evGW@r2SCAN gives alpha-tin selenide (Pnma) (-0.8% [100] uniaxial strain) a calculated energy band gap of 1.04 eV. In the lab, unstrained SnSe (Pnma) shows a band gap of 0.9 eV (approximate).

vdW-DF3-opt1 gives tetragonal CaMgGa3 (I-4m2) a calculated energy band gap of 0.00 eV.

evGW0@r2SCAN predicts that tetragonal Mg2CdZnO4 (P-4m2) (under an applied pressure of 8 GPa) has a calculated energy band gap of 3.65 eV.

vdW-DF3-opt1 gives Ba4CaSc3Sb4 (I-42m) a calculated energy band gap of 0.00 eV.

HSE06 gives orthorhombic Sr3Ga2SnPb (Imm2) (in the Sr3Ga2SnGe lattice) a calculated energy band gap of 0.00 eV.

N12-SX predicts that trigonal SnCdS2 (P3m1) (in the SnHgS2 lattice) has a calculated energy band gap of 0.00 eV.

SOGGA11-X gives TeO3 (R-3c) (-3% biaxial strain in the (0001) plane) a calculated energy band gap of 5.30 eV. Experiment gives unstrained TeO3 (VF3-type rhombohedral (phase I, beta-TeO3), R-3c) a band gap of 3.25 eV (powder).

OFR2 gives tetragonal As3O4I (P4/mmm) a calculated energy band gap of 0.00 eV.

DD-r2SCANH predicts that monoclinic MgCd2O3 (Cc) has a calculated energy band gap of 2.76 eV.

HSE06 gives monoclinic InGaAs2 (Cm) a calculated energy band gap of 0.66 eV. In experiments on Ga0.5In0.5As (alloy, F-43m), the band gap is 0.72 eV (polycrystal, 300 K, direct, n = 5e16 to 2.5e18 cm-3, photoconductivity).

PBEsol predicts that tetragonal MgBeSi2As4 (I-4) has a calculated energy band gap of 1.04 eV.

HISS predicts that rhombohedral Hg3Zn2S4Te (R3m) has a calculated energy band gap of 0.85 eV.

HSE06 gives SrTiN2 (R-3m) a calculated energy band gap of 0.63 eV. In experiments on SrTiN2 (P4/nmm), the band gap is 1.63 eV (polycrystal, optical absorption edge).

WC+SOC predicts that WGa3 (Pmm2) has a calculated energy band gap of 0.00 eV.

B3LYP gives orthorhombic BaSr2CaO4 (Cmmm) ((001) in-plane biaxial strain of -2.4%, no out-of-plane cell relaxation) a calculated energy band gap of 4.57 eV.

AM05 gives cubic Hf3NbCN3 (Pm-3m) a calculated energy band gap of 0.00 eV.

optB88-vdW gives trigonal SrSWO6 (P3) a calculated energy band gap of 2.99 eV.

DD-RSH-CAM predicts that tetragonal CuAlSnSe4 (I-4) (biaxially strained by +2% in the (001) plane) has a calculated energy band gap of 2.24 eV. As measured, unstrained CuAlSnSe4 (tetragonal) has a band gap of 1.9 eV.

HISS+SOC gives cubic NbRu3B (Pm-3m) a calculated energy band gap of 0.00 eV.

HSE06+D3(BJ) gives rhombohedral AlGaSnI6 (R3) (+1% [1-100] uniaxial strain) a calculated energy band gap of 2.75 eV.

LDA predicts that hexagonal Mn2Ge (P6_3/mmc) ((0001) in-plane biaxial strain of +1%, no out-of-plane cell relaxation) has a calculated energy band gap of 0.00 eV.

MS1 predicts that tetragonal Ba2LiCu (P4/mmm) has a calculated energy band gap of 0.00 eV.

PBEsol gives tetragonal Sr2SeH2 (I4/mmm) a calculated energy band gap of 2.10 eV.

HSE06 gives tetragonal LiCdPTe4 (I-4) (-1.6% [110] uniaxial strain) a calculated energy band gap of 1.44 eV.

HSE06 predicts that monoclinic Cs3RbLi2P2 (Pm) (+3% [100] uniaxial strain) has a calculated energy band gap of 1.58 eV.

DD-RSH-CAM predicts that tetragonal Rb2MgSnSe4 (I-4) has a calculated energy band gap of 3.57 eV.

PBEsol gives CuPt-ordered GaAlAs2 (R3m) a calculated energy band gap of 0.81 eV.

LDA gives rhombohedral Ag5In (R32) a calculated energy band gap of 0.00 eV.

GAM gives tetragonal NbPb2CGe2 (I-4m2) a calculated energy band gap of 0.00 eV.

HSEsol predicts that monoclinic WTiZr2S8 (C2/m) has a calculated energy band gap of 0.00 eV.

r2SCAN-L predicts that Ge2PtSe5S (Cm) has a calculated energy band gap of 0.55 eV.

HSE06 predicts that tetragonal Zr3GeO8 (I-42m) has a calculated energy band gap of 5.77 eV.